rhombohedral Ca1 Hg1 O2 (R-3m, #166) by r2SCAN0 → theoretical E_gap 4.85 eV
LuCuZn2Te4 (R3m), carriers: electrons by HSE06 hybrid DFT → min[E_CB2(k) − E_CB1(k)] for k near the CBM (HSE06) 1.31 eV, HSE06 minimum same-k energy spacing from the lowest conduction band to the next near the conduction band minimum (up to 5 eV) 1.31 eV, limited electron density-of-states effective mass (HSE06) 1.51 m0
cubic Ir1 P1 Se1(201) slab (P213, #198) by r2SCAN+rVV10 → specific surface energy 2.02 J m⁻²
monoclinic B2 O47 Si18 Zn8 (C2, #5) by r2SCAN meta-GGA → magnetic moment 0.00 Bohr magnetons per atom
HfGeSi (Cmcm) by r2SCAN meta-GGA → magnetic moment 0.00 Bohr magnetons per atom
HgTiO3 (R-3c) by r2SCAN+rVV10 → G-modulus 89 GPa, tensile modulus 233 GPa
β-brass (CuZn) by r2SCAN meta-GGA → average volume per atom 12.4 Å3/atom [expt.: volume 12.77 Å³/atom (diffraction)]
rhombohedral N1 Zr7 (R-3, #148), spin-orbit: if heavy by isotropic Eliashberg theory in r2SCAN → superconducting transition temperature from isotropic Eliashberg theory 6.6 K
tetragonal Al1 As4 Cu1 Si2 (I-4, #82), temperature: 300 by Boltzmann equation in PET-MAD, on a structure that the potential relaxed and DFT didn't → relative coherence contribution to the lattice thermal conductivity at 300 K (BTE, machine-learned potential) 0.55 %, fraction of the scattering of heat-carrying phonons arising from four-phonon (4ph) processes at 300 K in a Boltzmann transport calculation with a machine learning interatomic potential (MLIP) 11.9 %, cutoff MFP giving half of the total lattice thermal conductivity at 300 K by the BTE with a machine-learned force field 292.0 nm, κL along a at 300 K (MLIP, BTE) 24.10 W/(m·K), phononic thermal conductivity κph parallel to the crystallographic b axis at 300 K from the BTE with a machine learning potential (MLP) 24.10 W/(m·K), lattice thermal conductivity along the c axis at 300 K (BTE, MLIP) 21.52 W/(m·K)
Nb3Sb2Te5 (I-43m), (110) surface by r2SCAN+rVV10 (remark: may be polar) → specific surface energy 1.09 J m⁻²
monoclinic Al4 Ga2 S9 (Cc, #9) by r2SCAN with the gap of HSE06, with independent particles → Im(ñ) of the film at 193 nm 1.22, thin-film refractive index (n) at λ = 193 nm 2.98
SrHgZn4 (P-6m2), (20-21) surface by r2SCAN meta-GGA → specific surface energy 0.80 J m⁻²
tetragonal Al1 O4 Sb1 (I41md, #109) by r2SCAN with independent particles and G0W0's gap, at long wavelengths → long-wavelength birefringence in the independent-particle approximation 0.080, independent-particle refractive index in the long-wavelength limit 1.81
cubic ordered Ba0.25Sr1.75GaNbO6 (P-43m, #215) by PBE0 → bandgap calculated with spin–orbit coupling (SOC) 5.67 eV, calculated density 6.02 g cm⁻³, E_hull (compound itself excluded from the hull) 5 meV/atom
ScHf3S6 (C2/m), (001) surface by r2SCAN+rVV10 → work function Φ 2.76 eV
Y4SiS3 (I4/mmm) by r2SCAN meta-GGA → magnetic moment 0.00 Bohr magnetons per atom
rhombohedral Be3 F3 O3 Y1(0001) slab (R3, #146) by r2SCAN meta-GGA → specific surface energy 0.66 J m⁻²
tetragonal Ac1 Al3 Mg1 (I-4m2, #119) by r2SCAN meta-GGA → average volume per atom 23.6 Å3/atom
rhombohedral Al2 Fe1 Ga1 O6 (R3, #146) by r2SCAN+U → average volume per atom 9.2 Å3/atom
rhombohedral C2 Ti1 V1 (R-3m, #166) by r2SCAN meta-GGA → calculated density 5.39 g cm⁻³, cohesion energy 6.91 eV per atom, electronic DOS g(EF) 0.40 per eV per atom
orthorhombic Ir1 Re8 W1 (Amm2, #38) by r2SCAN meta-GGA → ΔEf -0.03 eV per atom
orthorhombic Ag6 Si1 Zn2 (Imm2, #44) by r2SCAN meta-GGA → E_hull (compound itself excluded from the hull) 64 meV/atom, electronic DOS g(EF) 0.24 per eV per atom
tetragonal ordered Mg0.5Hg0.5SnP2(100) slab (I-4, #82) by r2SCAN+rVV10 → VBM depth below vacuum 5.29 eV
In2SiTe (I-42d), temperature: 600, bands: hse06, carriers: holes, doping: 19 by r2SCAN's bands fitted to HSE06's (with spin-orbit coupling) → Eg used (HSE06+SOC) 0.91 eV
CsLiAlF5 (Imma) by r2SCAN+rVV10 → ΔEf -3.55 eV per atom
orthorhombic B8 Hf3 Mg1(011) slab (Pmmm, #47) by r2SCAN meta-GGA → specific surface energy 2.69 J m⁻²
orthorhombic Ga1 K2 Na1 Sb2 (Ibam, #72) by r2SCAN+rVV10 → bulk modulus K 21 GPa
rhombohedral Ga1 Te2 Y1 (R-3m, #166) by r2SCAN+rVV10 → ΔEf -1.06 eV per atom
MgTi(BO3)2 (R-3) by r2SCAN+U, at 300 K with vibrations → V(300 K) from r2SCAN+U including phonons 9.23 Å3/atom
monoclinic B3 Bi1 O6 (P21/c, #14), temperature: 300 by Boltzmann equation in PET-MAD, on a structure that the potential relaxed and DFT didn't → relative coherence contribution to the lattice thermal conductivity at 300 K (BTE, machine-learned potential) 19.44 %, fraction of the scattering of heat-carrying phonons arising from four-phonon (4ph) processes at 300 K in a Boltzmann transport calculation with a machine learning interatomic potential (MLIP) 5.1 %, cutoff MFP giving half of the total lattice thermal conductivity at 300 K by the BTE with a machine-learned force field 5.2 nm, κL along a at 300 K (MLIP, BTE) 2.55 W/(m·K), phononic thermal conductivity κph parallel to the crystallographic b axis at 300 K from the BTE with a machine learning potential (MLP) 1.49 W/(m·K), lattice thermal conductivity along the c axis at 300 K (BTE, MLIP) 2.16 W/(m·K)
monoclinic B1 H2 N1 O1 (P21/c, #14) by r2SCAN meta-GGA → bulk modulus K 17 GPa
hexagonal Cu3 Ga1 (P63/mmc, #194) by r2SCAN meta-GGA → orientationally averaged coefficient of linear thermal expansion αL at 300 K from fully quasiharmonic r²SCAN calculations 18.9 10⁻⁶/K, fraction of the positive contribution to thermal expansion canceled by modes with negative Grüneisen parameters at 300 K (r2SCAN) 0.00 %, Young's modulus × (r2SCAN average linear CTE at 300 K)² 39.1 J/(m³ K²)